crystal, space group, system, method, remark, result, lab value
amorphous In-Ga-Zn-O (In:Ga:Zn = 2:3:1), -, "O atom (bonded to 2 Ga and 1 Zn; 3.14 Å from the defect) at an O vacancy holding one H (charge +1; as H on metal; the missing O was bonded to 1 In and 2 Ga; nearest metals Ga at 2.0 Å, In at 2.0 Å, Ga at 2.4 Å, Ga at 3.5 Å and Zn at 3.5 Å)", HSE06 on r2SCAN geometries, such values missed their lab check; a learned potential made the glass, electric quadrupole coupling constant C_Q of the O-17 nucleus 5.75 MHz, -
elementary step CH₃C(O)NCH* + * → CH₃C(O)N* + CH* on Ni(111), -, -, rev-vdW-DF2, this method missed its lab check, transition-state energy relative to the adsorbed reactant 0.94 eV, -
gas-phase ion-pair formation e⁻ + BMeCl → BCl⁻ + CH3⁺ + e⁻, -, -, B2GP-PLYP-D3(BJ)//ωB97X-D3(BJ), not checked against measurements, thermochemical onset at 0 K 12.66 eV, -
amorphous In-Ga-Zn-O (In:Ga:Zn = 3:1:1), -, "In atom (bonded to 5 O at 2.10 to 2.20 Å), defect-free, quenched sample 3", HSE06 on r2SCAN geometries, "such values missed their lab check, which had only other elements; a learned potential made the glass", ¹¹⁵In NQCC (C_Q) 352 MHz, -
gaseous Mo(O)Et⁻, -, "triplet, anion of: ethyloxomolybdenum", ωB97X-D3(BJ), a ground state's spin is unsure, Mo–O interatomic distance 1.689 Å; central atom–ligand distance d(Mo–C) 2.145 Å; C-Mo-O bond angle 125 deg, -
amorphous InGaZnO4 (cooled at 3 K/ps), -, "O atom (bonded to 2 In and 1 Zn at 1.88 to 2.09 Å), defect-free, quenched sample 8", LAK on r2SCAN geometries, such values missed their lab check; a learned potential made the glass, electric quadrupole coupling constant C_Q of the O-17 nucleus 4.62 MHz, -
reaction Ru(CH3)Cp(CO)2(g) + CH3OH(g) → Ru(s) + CpH(g) + HCHO(g) + 2 CO(g) + CH4(g), -, -, rev-vdW-DF2, "this method missed its lab check, putting depositions too far uphill", "ΔEel for the reaction 2.12 eV; Gibbs reaction energy at 200 °C, all gases at 1 bar each -0.17 eV; Gibbs reaction energy at 300 °C, all gases at 1 bar each -0.58 eV; Gibbs reaction energy at 400 °C, all gases at 1 bar each -0.99 eV", -
bare Si(100)-p(2×2) surface with asymmetric dimers, -, "one impact of a neutral 5 eV F atom, incident along the normal, on a line that passes 1.79 Å from Si at the top and 0.84 Å from Si 1.4 Å below the top, slab at 0 K, depths below the host's highest atom, negative above it", r2SCAN molecular dynamics, "the total energy wasn't well conserved; one trajectory, not a mean", instantaneous slab kinetic energy (t = 39.1 fs) 1.80 eV; instantaneous slab kinetic energy (t = 48.7 fs) 2.73 eV; instantaneous slab kinetic energy (t = 71.9 fs) 2.68 eV; instantaneous slab kinetic energy (t = 105.4 fs) 1.41 eV; instantaneous slab kinetic energy (t = 171.1 fs) 2.36 eV; instantaneous slab kinetic energy (t = 243.1 fs) 2.38 eV, -
the reaction WOF4* + SiH3* → WOF3* + SiH3F* on W(110), -, -, harmonic transition-state theory on RPBE//rev-vdW-DF2, -, "common logarithm of the rate constant of the forward reaction in s⁻¹ per site, at 200 °C and unit coverages 6.9; common logarithm of the rate constant of the forward reaction in s⁻¹ per site, at 300 °C and unit coverages 8.0; common logarithm of the rate constant of the forward reaction in s⁻¹ per site, at 400 °C and unit coverages 8.8; 300 °C reverse rate constant per site at unit coverages, log10(k/s⁻¹) -2.7", -
amorphous In-Ga-Zn-O (In:Ga:Zn = 1:3:2), -, "Zn atom (bonded to 5 O; 3.95 Å from the defect) at an O vacancy (charge 0; the missing O was bonded to 2 In, 1 Ga and 1 Zn; nearest metals In at 1.4 Å, Ga at 1.6 Å, In at 2.5 Å, Zn at 2.6 Å and Ga at 3.7 Å)", LAK on r2SCAN geometries, "such values missed their lab check; a learned potential made the glass; the sign means little, as η is near 1", ⁶⁷Zn C_Q -8.3 MHz, -
"methylated amorphous SiO2 (a model of SiOCH), with 2.8 Si-CH3 and 1.4 OH per nm²", -, "(diisopropylamino)silane adsorbed, 1.45 nm² cell", optB88-vdW//r2SCAN+rVV10, not checked against measurements; one patch of a glass that a learned potential made; the slab may have a lower form, "adsorption energy for molecular (undissociated) adsorption, negative if favorable -0.95 eV", -
gaseous Mg(OH)(OtBu), -, name: (tert-butoxo)(hydroxo)magnesium, B2GP-PLYP-D3(BJ)//ωB97X-D3(BJ), not checked against measurements, vertical ionization energy 9.40 eV; adiabatic ionization energy (AIE) 8.85 eV; AEA 0.38 eV; negative-ion vertical detachment energy 1.18 eV, -
penetration of atomic carbon into the silicon-terminated (111) surface of NiSi₂, -, "2.0 C atoms/nm², from its most stable site on the surface to that up to 2.58 Å deep", RPBE + harmonic transition-state theory on rescaled rev-vdW-DF2 geometries and vibrations, not checked against measurements, rate constant at 200 °C expressed as log₁₀(k/s⁻¹) 4.3; rate constant at 300 °C expressed as log₁₀(k/s⁻¹) 5.8; rate constant at 400 °C expressed as log₁₀(k/s⁻¹) 6.9, -
Si replacing Ga at the 180° (101̄0) DW in wurtzite-phase GaN, -, "the zigzag inversion boundary IDB*, charge +1, one defect per 99 Å² of wall, wall moving held flat", r2SCAN on r2SCAN+rVV10 geometries, "not checked against measurements; uncorrected for its images' field, which can attract the wall", "migration barrier for the domain-wall step through the defect, easier direction 3.797 eV; activation energy for the domain wall to step through the defect (harder direction) 3.958 eV; highest overall energy barrier for domain-wall motion past the defect in the easier direction 3.797 eV; largest overall uphill energy for the domain wall to get past the defect, harder of the two directions 3.958 eV", -
SiMe2(NMe2)2 adsorbed on β-Si3N4(0001) with 6.0 F and 6.0 NH per nm², -, "coverage 0.67 per nm², intact", r2SCAN+rVV10, -, adsorbate net charge from Bader analysis 0.04 e; shift in the local vacuum level above the surface upon adsorption -0.19 eV, -
Be₂CaGe₂, P4/nmm, r2SCAN structure, PBEsol + Boltzmann transport with a constant mean free path, not checked against measurements, "transverse orbital magnetoresistance Δρ/ρ at Bλ = 100 T nm (averaged over three axes) 1.9 %; transverse orbital magnetoresistance Δρ/ρ at Bλ = 1000 T nm (averaged over three axes) 77 %; longitudinal orbital MR (three-axis average, field × mean free path = 100 T nm) 0.73 %; longitudinal orbital MR (three-axis average, field × mean free path = 1000 T nm) 11 %", -
orthorhombic NiSi, Pnma, -, RPBE, -, lattice parameter a 5.2142 Å; b 3.3772 Å; lattice parameter c 5.6696 Å, "a = 5.186, b = 3.331 Å (orthorhombic Pnma, Pnma setting, powder XRD, on the paper's own axes)"
amorphous Al2O3 with 7.2 OH per nm², -, "Cl atom (no bond to the surface; accepting 3 H bonds from O) of reacted SiMe3Cl (split into C3H9Si (on O) and Cl (with no bond to the surface)), coverage 0.90 per nm²", HSE06 ΔSCF on r2SCAN+rVV10 geometries, "its lab check passed, but had no case like this; one small patch, and a learned potential made the glass; the surface is metastable, as it has a lower form; other products may be lower", Cl 2p3/2 XPS peak position on a binding-energy scale zeroed at the adsorbate-free surface's vacuum level and calibrated with one measured line 203.11 eV, -
2H polytype of MoTe₂ (P63/mmc) with niobium replacing 12.5% of the molybdenum (1.6×10²¹ dopant atoms per cm³), -, "bulk layered crystal, periodic array of neutral dopants, at the undoped r2SCAN+rVV10 lattice, no spin-orbit coupling", HSE06 on r2SCAN+rVV10 geometries, this method missed its lab check, calculated Δ(EC − EV) of the pristine host with the same density p of jellium-compensated holes -0.039 eV, -
amorphous In-Ga-Zn oxide (In:Ga:Zn = 2:1:2), -, "In atom (neighbours O at 2.06, 2.11, 2.27 and 2.46 Å; H at 1.70 Å; nearest metal Ga at 3.28 Å; 1.7 Å from the defect) at an O vacancy holding one H (charge -1; as H on metal; the missing O was bonded to 3 In and 1 Ga; nearest metals Ga at 1.6 Å, In at 2.2 Å, In at 2.4 Å, In at 2.5 Å and Ga at 3.4 Å)", HSE06 ΔSCF on r2SCAN geometries, "not checked against measurements; a learned potential made the glass; it may ionize in a larger cell; metals trap two of the electrons, and in HSE06 such forms are almost never as stable as charge +1; includes a lasting rearrangement of the glass; without the cell's charged background, about 0.2 eV higher per unit of positive charge", In 3d BE shift vs. mean In BE of the defect-free film -0.28 eV, -
an O dangling bond (backed by one Si) near the interface of SiO2 on Si0.75Ge0.25(001) strained to Si, -, "5.3 Å into the amorphous SiO2 from interface 1, total charge 0, reaction: O-H + H′2 → O-H′ + HH′", r2SCAN+rVV10 + transition-state theory with a kT/h prefactor, one path at one site in one model; the reactants have a lower arrangement; the same calculation in HSE06 missed its lab check, "log10(k_forward [s⁻¹]), ZPE included, at 125 °C -20.8; log10(k_forward [s⁻¹]), ZPE included, at 400 °C -6.8", -
"layered hexagonal phase of AlN containing magnesium at 16.7% and zirconium at 16.7% of the cation sites, constrained to stay flat", -, "stress-free, one quasi-random Al32Mg8Zr8N48 cell", r2SCAN+rVV10, -, effective coordination number (ECN) of N 4.5; mean bond length around N 2.004 Å, -
PdScZn, Cmcm, "r2SCAN structure, axes a < c < b", r2SCAN + SOC, -, ⟨vF⟩ 5.91 ×10⁵ m/s, -
perovskite-phase CaZrO₃, -, "(110) film at +2% biaxial strain, space group Pnma, pseudocubic axes a ≤ b, single domain at 0 K and fixed strain", GGA-PBEsol, not checked against measurements, lowest principal value of the static dielectric constant κ 31.0; middle eigenvalue of ε_static 32.4; static relative permittivity εr (maximum principal value) 98.0, -
tetragonal F₂Mg, -, As on the Mg site, HSE, this charge state isn't settled, "As–F nearest-neighbour bond length for charge +3 1.73 Å; As off-site displacement, q = +3 0.00 Å; As–F nearest-neighbour bond length for charge +1 2.01 Å; As off-site displacement, q = +1 0.01 Å; As–F nearest-neighbour bond length for charge 0 2.06 Å; As off-site displacement, q = 0 0.00 Å", -
a-InZnO (In:Zn = 1:2), -, "O atom (bonded to 1 In and 2 Zn; 3.40 Å from the defect) at an O vacancy holding one H (charge +1; as H on metal; the missing O was bonded to 2 In and 2 Zn; nearest metals Zn at 2.0 Å, Zn at 2.1 Å, In at 2.1 Å, In at 2.4 Å and Zn at 3.4 Å)", LAK on r2SCAN geometries, such values missed their lab check; a learned potential made the glass, electric quadrupole coupling constant C_Q of the O-17 nucleus 4.57 MHz, -
Cu₂O(100) with 5.6 bridging OH/nm² (model of native copper oxide), -, "reaction Ru(EtCp)2 → C14H17Ru* + H* (by C-H scission, and then H2O leaves to the gas, taking the surface's OH with it; Ru(EtCp)2 = bis(ethylcyclopentadienyl)ruthenium), 1.43 nm² cell", r2SCAN+rVV10, -, Bader charge of the reacting Cu atom at the transition state 0.53 e; Bader charge of the reacting O atom at the transition state -1.19 e; Bader charge of the reacting C atom at the transition state -0.45 e; Bader charge of the reacting H atom at the transition state 0.43 e, -
Co, Fm3̄m, "substrate-free layer, 1.2 nm thick, parallel to the (111) plane, 6 atomic layers, 300 K, current along [1-21]", r2SCAN on rescaled PBEsol geometries, not checked against measurements, width-normalized ballistic conductance at ΔEF = -0.2 eV 17.7 G₀/nm; width-normalized ballistic conductance at ΔEF = -0.1 eV 18.1 G₀/nm; width-normalized ballistic conductance at ΔEF = +0.1 eV 17.5 G₀/nm; width-normalized ballistic conductance at ΔEF = +0.2 eV 17.2 G₀/nm, -
BN, F-43m, "interstitial As, charge +3, no free-carrier scattering", r2SCAN + T-matrix and Boltzmann transport, this method missed its lab check on dopants that give free carriers; the defect's scattering is probably a little low, lattice thermal conductivity at 300 K for a defect concentration of 1 × 10¹⁷ cm⁻³ 808 W m⁻¹ K⁻¹; lattice thermal conductivity at 300 K for a defect concentration of 1 × 10¹⁸ cm⁻³ 757 W m⁻¹ K⁻¹; lattice heat conductivity for 1 × 10¹⁹ defects per cubic centimeter at 300 K 537 W m⁻¹ K⁻¹; 300 K lattice thermal conductivity at a defect density of 1E20 cm-3 221 W m⁻¹ K⁻¹, -
the 180° domain wall on (10-10) in wurtzite Al0.500Sc0.250Ga0.250N, -, "the zigzag inversion boundary IDB*, one random arrangement of 216 sites", PBEsol on r2SCAN+rVV10 geometries, not checked against measurements, "domain wall energy per unit area 194 mJ/m²; mean DW migration barrier, planar wall, per step 354 mJ/m²", -
the reaction HCl* + O* → OH* + Cl* on Si-terminated NbSi2(10-12), -, -, rev-vdW-DF2, the surface itself rearranges, "Cl-H bond length in the transition state (breaking bond) 1.54 Å; d(H–O) at the transition state for the incipient bond 1.26 Å; magnitude of the imaginary vibrational wavenumber at the saddle point, slab kept rigid 584 cm^-1; transition-state net Bader charge of the adsorbate -1.45 e; ΔZPE‡ (forward) -0.04 eV", -
"reaction in which HF, acting with the H₃O⁺ cation, splits the Al–O bond of Al(OH)₂(H₂O)–OSi(OH)₃ (a cluster model of aluminum silicate) in water", -, "3 further explicit waters, etchant at 1 mol/L, its parts already together, a path on which the metal first binds the new group", ωB97M-V/SMD//B3LYP-D4, "this method missed its lab check; the change with temperature is unreliable; the metal has fewer neighbors than in many solids, so may react far more easily than its film; the metal may hold too few waters; ωB97M-V's barriers on metals are below measured ones; forms with a further bridge, which can be much lower, were left out", "overall free-energy barrier ΔG‡ (80 °C, largest climb from the reactants or any earlier minimum) 78.5 kJ mol⁻¹; base-10 logarithm of the per-bond Eyring rate in s⁻¹ at 80 °C and a pre-associated etchant concentration of 1 mol L⁻¹ 1.3", -